Computed values

r2SCAN predicts that TaAlPb₂O₆ (space group P4/mmm) has a formation energy per atom of -2.46 eV/atom.

PET-MAD-S 1.6+D3(BJ) (machine-learned potential) predicts that NaTaI6 (space group C2/m) (+1% biaxial strain in the (010) plane) has an elastic strain energy of 0.767 meV atom⁻¹ and a half-trace of the in-plane stress tensor (compression negative) of 0.313 GPa.

r2SCAN gives LuCaSi₂ (space group Amm2) a density of electronic states g(E) within roughly 0.2 eV on either side of the Fermi level of 0.479 states/eV per atom, an average Fermi velocity of 4.276 10⁵ m/s, an arithmetic mean of the Voigt and Reuss shear moduli of 56.98 GPa, a Young's modulus (Voigt–Reuss–Hill average) of 137.0 GPa, a Poisson's ratio ν_H in the Hill approximation of 0.202 and a longitudinal acoustic velocity (polycrystalline average) of 5.399 km s⁻¹.

Experimentally, unstrained PtU (phase not stated) has a band gap of 0 eV (a metal, no gap). PBEsol gives PtU (space group Cmcm) ((001) biaxial strain, ε_∥ = +3.6%, ε_⊥ = 0) a calculated energy band gap of 0.00 eV.

MACE-MPA-0 (machine-learned potential) predicts that Cu₂AgPTe₄ (space group I-42m) has a stiffness matrix element C44 of 16.46 GPa, a Poisson's ratio ν_H in the Hill approximation of 0.357, a longitudinal acoustic velocity (polycrystalline average) of 3.362 km s⁻¹, a transverse wave speed c_T in a polycrystalline solid of 1.587 km s⁻¹ and a Debye temperature from elastic constants of 175.7 K.

rMS-RPBEl gives Ge3Si2C (space group P3m1) (at 6 GPa) a density of electronic states g(E) within roughly 0.4 eV on either side of the Fermi level of 0.119 states/eV per atom.

r2SCAN gives TaAuCu (space group P4/nmm) a density of electronic states g(E) within roughly 0.2 eV on either side of the Fermi level of 0.356 states/eV per atom.

r2SCAN+SOC predicts that CuSn₆Te₂ (space group P-62m) (remark: doubtful: it includes the strain energy of another functional's geometry) has a formation energy per atom of 0.17 eV/atom.

HSE06+D3(BJ) gives C₃F₃BrN₂S₃ (space group P2₁/m) (with the lattice vectors of C₃H₃BrN₂S₃) (remark: doubtful) a reciprocal of the direction-averaged inverse hole effective mass of 1.864 m_e.

PBEsol predicts that PtZnF₆ (space group R-3) has a m_e* of 2.59 m_e.

HSE12s predicts that Mn₈PtPdCo₂ (space group C2/m) (with the lattice vectors of Co₂PdPtNi₈) has a density of electronic states g(E) within roughly 0.4 eV on either side of the Fermi level of 0.442 states/eV per atom, a spin polarization near the Fermi level of -55.86 % and a highest spin moment of any atom of 3.870 μB.

MS1 predicts that InNi₆Mn (space group P4/mmm) has a net spin moment of 0.85 μB/atom.

r2SCAN gives Hf2S2SeTe (space group Cm) (Cm order with 50% unlike pairs) (remark: doubtful: it includes the strain energy of another functional's geometry) a total energy with respect to the Pm configuration with 60% unlike-atom pairs of -9.630 meV atom⁻¹.

PBEsol predicts that CrZr₅ (space group Cmmm) (remark: doubtful: it relaxed to a cell whose proportions differ from the given one's by over 8%) has a density of electronic states g(E) within roughly 0.2 eV on either side of the Fermi level of 1.321 states/eV per atom, a spin polarization near the Fermi level of -13.52 % and a highest spin moment of any atom of 0.395 μB.

r2SCAN predicts that carbon diselenide (space group P4₂/mnm) (starting from the P42/mnm structure) (remark: doubtful: it includes the strain energy of another functional's geometry) has a formation energy per atom of 0.64 eV/atom.

Measurements on unstrained CrLiKO4 (Pna21) find a volume of 15.01 Å³/atom (diffraction). HSE06 gives CrLiKO₄ (space group I-4) ((001)-plane biaxial strain: -1%) a V/N of 17.5 Å³ per atom.